Simulation summary

We ran DFT-PBE on Pb3S2Se in I4/mmm (+2.4% equibiaxial strain in (001), other strain components zero) (remark: doubtful) and found that its mean electronic relative permittivity is 16.29 and its long-wavelength refractive index (mean over directions) is 4.037. We ran DFT-PBEsol on CuAlO2 in R-3m (remark: without LO-TO splitting) and found that its top optical phonon is 610 cm-1. Experimentally, it has a highest zone-centre phonon of 773 cm⁻¹ (delafossite 3R, powder, 300 K, Raman spectroscopy). When D022 VNi3 in I4/mmm is calculated with CHGNet 0.3.0 (machine-learned potential), the volume is 11.1 Å³/atom. Experimentally, VNi3 (I4/mmm) has a volume of 11.31 Å³/atom (diffraction). When hexagonal Laves phase TiFe2 is calculated with DFT (r2SCAN) (remark: doubtful), the net moment is 1.05 μB/atom. When 1T-hafnium disulfide (shear strain of +2.25% between the [1-100] and [0001] directions) is calculated with PBE+D3(BJ) (remark: without LO-TO splitting), the top optical phonon is 333 cm-1. When unstrained HfS2 (P-3m1) is measured, the highest zone-centre phonon is 338 cm⁻¹ (Raman at room temperature). When Ag3Sb in P-6m2 ((0001) biaxial strain, ε = -1%) is calculated with vdW-DF2, the energy relative to the unstrained cell is 0.656 meV/atom and the mean in-plane stress, positive in tension is -0.625 GPa. When α-LiAlO2 in R-3m (+2.4% uniaxial strain along [1-100], other dimensions held) is calculated with rigid-ion Morse (force field) (remark: without LO-TO splitting), the top optical phonon is 829 cm-1. We ran MACE-MPA-0 (machine-learned potential) on TiTaSi2 in P-6m2 (+2.4% [001] uniaxial strain) (remark: without LO-TO splitting) and found that its top optical phonon is 238 cm-1.